We ran DFT (r2SCAN) on ZrNi$_2$Si$_2$ (space group I4/mmm) ((110)-plane biaxial strain: -2.25%, cell clamped out of plane) and found that its D(E) averaged from about 0.2 eV below to about 0.2 eV above E$_F$ is 0.521 states/eV per atom, its elastic strain energy is 19.94 meV per atom and its mean biaxial stress (tension positive) is -11.11 GPa.
We ran PBEsol+D3 on AgInGeTe$_4$ (space group I$\bar{4}$) and found that its computed bandgap is 0.21 eV.
When MoSi5C6 (space group P3m1) is calculated with HISS, the D(E) averaged from about 0.4 eV below to about 0.4 eV above E$_F$ is 0.100 states/eV per atom.
When BaMgTl$_3$ (space group I$\bar{4}$m2) is calculated with DFT (r2SCAN) (remark: without LO-TO splitting), the ω$_{max}$(Γ) is 164 cm⁻¹.
We ran DFT (PBEsol) on Zr$_3$Pt$_4$Sb$_4$ (space group I$\bar{4}$2m) (remark: without LO-TO splitting) and found that its ω$_{max}$(Γ) is 233 cm⁻¹.
When PbZnSSe (space group P6$_3$mc) (at a pressure of 1 GPa) is calculated with WC, the computed bandgap is 0.46 eV.
In experiments on LuVO4 (I41/amd) at ambient pressure, the band gap is 3.87 eV (luminescence excitation spectra). We ran PBE0+SOC on zircon-type lutetium vanadate (space group I4$_1$/amd) (at a pressure of 6 GPa) and found that its computed bandgap is 5.29 eV.
We ran hybrid DFT (HSE06) on Ga$_3$Al$_2$As$_3$P$_2$ (space group Cm) and found that its cell volume per atom is 21.9 Å^3/atom.
We ran SevenNet-0 (machine-learned potential) on Rb$_2$CdF$_4$ (space group I4/mmm) and found that its G$_{Hill}$ is 15.53 GPa, its VRH Young's modulus is 40.49 GPa, its elastic modulus C$_{11}$ is 66.17 GPa, its elastic modulus C$_{12}$ is 16.78 GPa, its elastic modulus C$_{13}$ is 20.82 GPa and its elastic modulus C$_{33}$ is 60.90 GPa.
When Ba$_2$MgIn$_3$ (space group Cm) ((001)-plane biaxial strain: +1.5%, cell clamped out of plane) is calculated with HISS, the D(E) averaged from about 0.2 eV below to about 0.2 eV above E$_F$ is 0.411 states/eV per atom, the elastic strain energy is 3.752 meV per atom and the mean biaxial stress (tension positive) is 1.153 GPa.
We ran hybrid DFT (HSE06) on Cu2HgSiSeS2Te (space group Cm) and found that its computed bandgap is 1.18 eV.
When AlNbO$_4$ (aluminum orthoniobate) (space group Cmmm) is calculated with SevenNet-l3i5+D3(BJ) (machine-learned potential), the bulk modulus B$_0$ is 216 GPa.
When ZnCdSn$_3$O$_8$ (space group Cm) (uniaxial [010] strain of +1.5%, laterally clamped) is calculated with DFT (PBEsol) (remark: doubtful), the static k value is 12.3.
When Cs$_2$MgZnSTe$_2$ (space group Cm) is calculated with DFT (r2SCAN), the cell volume per atom is 35.5 Å^3/atom.
Experimentally, In3AlP4 (alloy, P63mc) has a band gap of 2.05 eV (nanostructure, 300 K, cathodoluminescence). We ran GW (G0W0@HSE06) on In3AlP4 (space group Pmm2) and found that its computed minimum direct energy gap is 1.998 eV.
When AlBNP (space group Pmm2) (+2.4% uniaxial strain along [001]) is calculated with rSCAN, the D(E) averaged from about 0.2 eV below to about 0.2 eV above E$_F$ is 0.166 states/eV per atom and the average band velocity magnitude at E$_F$ is 8.254 10⁵ m/s.